Simulation summary

* GaAlBi2 in P-4m2: GGA-PBEsol (remark: doubtful) shear modulus (Hill average) 18.61 GPa, Young's modulus (Hill average) 48.70 GPa, elastic constant C11 73.41 GPa, elastic constant C12 20.31 GPa, elastic constant C13 33.72 GPa, elastic constant C33 59.20 GPa
* Sn2CGe in Cm: PET-OMat-S (machine-learned potential) shear modulus (Hill average) 34.80 GPa, Young's modulus (Hill average) 88.90 GPa
* ScInN2 in R-3m: MACE-MPA-0 (machine-learned potential) shear modulus (Hill average) 93.85 GPa, Young's modulus (Hill average) 235.1 GPa, elastic constant C11 338.1 GPa, elastic constant C12 111.2 GPa, elastic constant C13 72.11 GPa, elastic constant C33 257.1 GPa
* In5Ga3Te8 in P3m1: MACE-MPA-0+D3(BJ) (machine-learned potential) shear modulus (Hill average) 13.40 GPa, Young's modulus (Hill average) 33.17 GPa, elastic constant C11 54.92 GPa, elastic constant C12 21.14 GPa, elastic constant C13 8.15 GPa, elastic constant C33 24.87 GPa
* trigonal tellurium in P3_221: SevenNet-0 (machine-learned potential) (remark: doubtful: it relaxed to a cell whose proportions differ from the given one's by over 8%) shear modulus (Hill average) 8.06 GPa, Young's modulus (Hill average) 23.00 GPa, elastic constant C11 60.41 GPa, elastic constant C12 45.36 GPa, elastic constant C13 47.92 GPa, elastic constant C33 61.81 GPa; vs experiment: shear modulus = 16 GPa (trigonal), Young's modulus = 40 GPa (hexagonal), C11 = 32.57 GPa (single crystal), C12 = 8 GPa, C13 = 26 GPa, C33 = 72.2 GPa (single crystal, 295 K, sound velocity)
* Ga4Se3S in P3m1: PET-OMAD-S+D3(BJ) (machine-learned potential) shear modulus (Hill average) 24.22 GPa, Young's modulus (Hill average) 60.00 GPa, elastic constant C11 103.4 GPa, elastic constant C12 30.33 GPa, elastic constant C13 13.48 GPa, elastic constant C33 50.09 GPa
* CaCd2As2 in P-3m1: GGA-PBE shear modulus (Hill average) 28.97 GPa, Young's modulus (Hill average) 72.77 GPa, elastic constant C11 98.10 GPa, elastic constant C12 33.95 GPa, elastic constant C13 27.16 GPa
* Sc4AlN5 in I4/mmm: SevenNet-l3i5 (machine-learned potential) shear modulus (Hill average) 139.0 GPa, Young's modulus (Hill average) 341.0 GPa, elastic constant C11 399.8 GPa, elastic constant C12 103.8 GPa, elastic constant C13 122.3 GPa, elastic constant C33 372.6 GPa
* Ti2Ru2AsP in P-6: MACE-MPA-0 (machine-learned potential) shear modulus (Hill average) 84.82 GPa, Young's modulus (Hill average) 223.6 GPa, elastic constant C11 334.2 GPa, elastic constant C12 133.9 GPa, elastic constant C13 149.6 GPa, elastic constant C33 307.7 GPa
* FePt2Ni5 in P4/mmm: EAM (force field) shear modulus (Hill average) 63.93 GPa, Young's modulus (Hill average) 173.5 GPa, elastic constant C11 316.8 GPa, elastic constant C12 113.5 GPa, elastic constant C13 179.6 GPa, elastic constant C33 241.9 GPa
* TaV3Si3Ge in Pm: PET-MAD-S 1.6 (machine-learned potential) (remark: doubtful: it relaxed to a cell whose proportions differ from the given one's by over 8%) shear modulus (Hill average) 80.90 GPa, Young's modulus (Hill average) 208.4 GPa, Poisson's ratio (Hill average) 0.288, longitudinal speed of sound in a polycrystal 6.083 km/s, transverse speed of sound in a polycrystal 3.321 km/s, elastic Debye temperature 458.8 K
* 2H-tungsten(IV) sulfide: GFN1-xTB (tight binding) (remark: doubtful: it relaxed to a cell whose proportions differ from the given one's by over 8%) shear modulus (Hill average) 36.82 GPa, Young's modulus (Hill average) 92.51 GPa, energy relative to the R3m structure 1.11 meV/atom, Poisson's ratio (Hill average) 0.256; vs experiment: WS2 (P63/mmc): Young's modulus = 302.4 GPa (monolayer)
* SrMgO2 in R-3m, at 4 GPa: PET-MAD-S 1.6 (machine-learned potential) shear modulus (Hill average) 71.63 GPa, Young's modulus (Hill average) 180.7 GPa, elastic constant C11 199.0 GPa, elastic constant C12 94.70 GPa, elastic constant C13 70.39 GPa, elastic constant C33 273.2 GPa
* Mg2SnSiO6 in R3: SevenNet-0+D3(BJ) (machine-learned potential) shear modulus (Hill average) 83.85 GPa, Young's modulus (Hill average) 215.1 GPa, elastic constant C11 333.5 GPa, elastic constant C12 143.8 GPa, elastic constant C13 81.45 GPa, elastic constant C33 240.3 GPa
* TaOTe in Cmmm: MACE-MPA-0 (machine-learned potential) shear modulus (Hill average) 37.73 GPa, Young's modulus (Hill average) 102.4 GPa, Poisson's ratio (Hill average) 0.357, longitudinal speed of sound in a polycrystal 4.207 km/s, transverse speed of sound in a polycrystal 1.985 km/s, elastic Debye temperature 250.3 K
* Cd3ZnSe4 in Pm: PET-OMAD-S (machine-learned potential) shear modulus (Hill average) 16.73 GPa, Young's modulus (Hill average) 45.44 GPa, Poisson's ratio (Hill average) 0.358, longitudinal speed of sound in a polycrystal 3.674 km/s, transverse speed of sound in a polycrystal 1.728 km/s, elastic Debye temperature 193.9 K
* inverse perovskite Ba3PbO: WC (remark: doubtful) shear modulus (Hill average) 26.48 GPa, Young's modulus (Hill average) 65.20 GPa, elastic constant C11 76.62 GPa, elastic constant C12 22.33 GPa, elastic constant C44 26.05 GPa, Poisson's ratio (Hill average) 0.231
* SiSn in P6_3mc: DFT-LDA shear modulus (Hill average) 43.39 GPa, Young's modulus (Hill average) 106.9 GPa, elastic constant C11 131.2 GPa, elastic constant C12 39.27 GPa, elastic constant C13 26.38 GPa
* Ga5InP4As2 in Cm: PET-OMat-S (machine-learned potential) shear modulus (Hill average) 41.05 GPa, Young's modulus (Hill average) 101.9 GPa, Poisson's ratio (Hill average) 0.241, Vickers hardness (empirical estimate) 6.198 GPa, longitudinal speed of sound in a polycrystal 5.170 km/s, transverse speed of sound in a polycrystal 3.020 km/s
* 2H-gallium monophosphide: SCAN shear modulus (Hill average) 55.30 GPa, Young's modulus (Hill average) 138.2 GPa, elastic constant C11 172.1 GPa, elastic constant C12 59.82 GPa, elastic constant C13 40.13 GPa; vs experiment: GaP (F-43m): shear modulus = 55.3 GPa (isotropic average of measured elastic constants), Young's modulus = 140 GPa
* In3GaAs2Sb2 in R3m: PET-OMat-S (machine-learned potential) shear modulus (Hill average) 22.03 GPa, Young's modulus (Hill average) 56.38 GPa, elastic constant C11 75.88 GPa, elastic constant C12 28.73 GPa, elastic constant C13 22.91 GPa, elastic constant C33 83.26 GPa
* Li6O2ClI in P4/mmm: GGA-PBE shear modulus (Hill average) 32.96 GPa, Young's modulus (Hill average) 80.45 GPa, elastic constant C11 80.00 GPa, elastic constant C12 34.99 GPa, elastic constant C13 31.79 GPa
* Fe2CoPd in Pmmm: PET-OMat-S (machine-learned potential) shear modulus (Hill average) 49.58 GPa, Young's modulus (Hill average) 135.7 GPa, Poisson's ratio (Hill average) 0.369, longitudinal speed of sound in a polycrystal 5.142 km/s, transverse speed of sound in a polycrystal 2.345 km/s, elastic Debye temperature 336.8 K
* monoclinic indium(II) selenide in C2/m: PET-OMAD-S+D3(BJ) (machine-learned potential) shear modulus (Hill average) 19.69 GPa, Young's modulus (Hill average) 52.03 GPa, Poisson's ratio (Hill average) 0.321
* InAlGa2Sb4 in Cm: MACE-MPA-0 (machine-learned potential) shear modulus (Hill average) 23.46 GPa, Young's modulus (Hill average) 60.35 GPa, Poisson's ratio (Hill average) 0.286, Vickers hardness (empirical estimate) 3.543 GPa, longitudinal speed of sound in a polycrystal 3.921 km/s, transverse speed of sound in a polycrystal 2.147 km/s
* Mg2TeSe in P-6m2: GGA-PBE shear modulus (Hill average) 23.44 GPa, Young's modulus (Hill average) 61.18 GPa, elastic constant C11 87.12 GPa, elastic constant C12 39.84 GPa, elastic constant C13 26.81 GPa
* Al4Te2SeS in Cm: PET-OMAD-S+D3(BJ) (machine-learned potential) shear modulus (Hill average) 17.89 GPa, Young's modulus (Hill average) 45.67 GPa, Poisson's ratio (Hill average) 0.276
* KO3Cl phase II in R3m: DFT-LDA shear modulus (Hill average) 16.48 GPa, Young's modulus (Hill average) 41.35 GPa, elastic constant C11 64.97 GPa, elastic constant C12 19.69 GPa, elastic constant C13 21.46 GPa
* SnSiO4 in P2_12_12: GGA-PBEsol shear modulus (Hill average) 118.4 GPa, Young's modulus (Hill average) 304.8 GPa, Poisson's ratio (Hill average) 0.287, longitudinal speed of sound in a polycrystal 8.134 km/s, transverse speed of sound in a polycrystal 4.447 km/s
* HfPtSi in F-43m: PET-OMat-S (machine-learned potential) shear modulus (Hill average) 74.35 GPa, Young's modulus (Hill average) 195.8 GPa, elastic constant C11 261.2 GPa, elastic constant C12 136.4 GPa, elastic constant C44 83.59 GPa, Poisson's ratio (Hill average) 0.317
* indium mononitride in P6_3/mmc: GGA-PBE shear modulus (Hill average) 32.45 GPa, Young's modulus (Hill average) 90.77 GPa, energy relative to the wurtzite structure 384.5 meV/atom, Poisson's ratio (Hill average) 0.399
* Ti2N2O in Cmc2_1: MACE-MPA-0 (machine-learned potential) shear modulus (Hill average) 25.73 GPa, Young's modulus (Hill average) 68.71 GPa, Poisson's ratio (Hill average) 0.336, longitudinal speed of sound in a polycrystal 6.143 km/s, transverse speed of sound in a polycrystal 3.057 km/s, elastic Debye temperature 398.3 K